Mg4 N6 P1 Sb1 (Cm); RPA@r²SCAN; E_f: -0.75 eV per atom
anatase TiO2; GFN1-xTB (tight binding); lowest zone-centre optic mode frequency (negative when imaginary): -75.34 cm^-1
Mn1 Pb1 Pd2 (Fm-3m), constrained to the MnPd2Sn lattice; DFT-PBEsol; magnetic moment per atom: 1.03 Bohr magnetons per atom
Ca1 Cu2 In1 (Fm-3m); r²SCAN-L; calculated band gap E_g: 0.00 eV
ordered Zn0.2Cd0.2Hg0.6S0.2Te0.8 (Cm); Stillinger-Weber (force field); atomic volume: 30.7 Å³ per atom
ordered Ba0.75Sr0.25 (Pmm2); hybrid DFT (HSE06); electronic DOS in a window of about ±0.2 eV centered on the Fermi energy: 1.219 states/eV per atom; average electron speed at the Fermi level: 2.085 10⁵ m/s
Mg1 Si1 Zr2 (P4/mmm); hybrid DFT (HSE06); electronic DOS in a window of about ±0.2 eV centered on the Fermi energy: 0.655 states/eV per atom; average electron speed at the Fermi level: 4.298 10⁵ m/s; Voigt–Reuss–Hill shear modulus: 50.32 GPa; Young's modulus E in the Hill approximation: 129.6 GPa; C11: 149.1 GPa; C12: 77.62 GPa
Ba2 O4 Y1 (I4/mmm); DFT-PBEsol; E_f: -2.74 eV per atom
beta-NaFeO2-type MgSiN2, under biaxial strain of +1.5% in the (100) plane; DFT-PBEsol (remark: without LO-TO splitting); top zone-centre optical mode: 923 cm^-1; vs measured: unstrained MgSiN2 (wurtzite-derived orthorhombic, Pna21): highest zone-centre phonon = 1026 cm⁻¹ (powder, Raman)
ordered ZnSn0.5Ge0.5Sb2 (I-4); hybrid DFT (HSE06); E_f: -0.09 eV per atom
AgTaPt2 (Pmm2); r²SCAN-L; E_f: -0.30 eV per atom
Al2 Ca1 O8 Si2 (P-3); DFT-PBEsol; Voigt–Reuss–Hill shear modulus: 46.11 GPa; Young's modulus E in the Hill approximation: 120.3 GPa; C11: 189.2 GPa; C12: 83.87 GPa; C13: 57.07 GPa; vs measured: Al2 Ca1 O8 Si2 (Ca-feldspar, P-1): shear modulus = 38 GPa, Young's modulus = 99 GPa
full-Heusler Co2FeAl; DFT-PBEsol; electronic DOS in a window of about ±0.2 eV centered on the Fermi energy: 0.280 states/eV per atom; average electron speed at the Fermi level: 6.003 10⁵ m/s; spin polarisation in the vicinity of the Fermi level: 54.74 %; largest local spin magnetic moment μ_spin: 2.729 Bohr magnetons; vs measured: CoFe0.5Al0.5 (Pm-3m): ordered moment = 2.68 μB (film, 10 nm, for Fe, 300 K, XMCD sum rules)
Al2 Cu1 Li1 Se4 (I-42m); DFT-PBEsol (remark: without LO-TO splitting); top zone-centre optical mode: 407 cm^-1
HfTi2O (Cmmm); DFT (LDA) (remark: without LO-TO splitting); top zone-centre optical mode: 573 cm^-1
B2 Hf1 Mo1 (Amm2); optB88-vdW; electronic DOS in a window of about ±0.2 eV centered on the Fermi energy: 0.158 states/eV per atom; average electron speed at the Fermi level: 4.164 10⁵ m/s